Computed values

Calculations on TiMoN₂ (No. 194) with PET-OMat-S (machine-learned potential) yield a formation energy of -1.02 eV/atom.

With DFT (PBEsol), we obtain for AlGa5As6 (P31m) a formation energy of -0.32 eV/atom.

With MS2, we obtain for InLiSe (No. 123) (remark: doubtful: it includes the strain energy of another functional's geometry) a formation energy of -0.49 eV/atom.

In the lab, HfSiO4 (I41/amd) shows a formation enthalpy of -2050 kJ/mol (powder, 298 K, drop solution calorimetry). Calculations on hafnium silicate (No. 113) with MACE-MPA-0 (machine-learned potential) yield a formation energy of -3.11 eV/atom.

With PET-OMAD-S (machine-learned potential), we obtain for tetragonal thallium indium diselenide a formation energy of -0.49 eV/atom.

With DFT (PBE), we obtain for PbTi₂ZrO₆ (No. 121) (remark: doubtful: it includes the strain energy of another functional's geometry) a formation energy of -2.48 eV/atom.

With DFT (PBEsol), we obtain for GeSb2Se2Te2 (I-4m2) a formation energy of -0.06 eV/atom.

Calculations on HfCoPtSi₂ (No. 119) with DFT (PBEsol) yield a formation energy of -0.82 eV/atom.

Calculations on dititanium carbide (No. 227) with DFT (PBE) yield a formation energy of -0.71 eV/atom.

Calculations on SnCO₄ (No. 82) with DFT (PBE) yield a formation energy of -1.20 eV/atom.

With r2SCAN meta-GGA, we obtain for SiSBr₂ (No. 12) (remark: doubtful: it includes the strain energy of another functional's geometry) a formation energy of -0.16 eV/atom.

With WC, we obtain for iron tetraboride (No. 58) a formation energy of -0.23 eV/atom.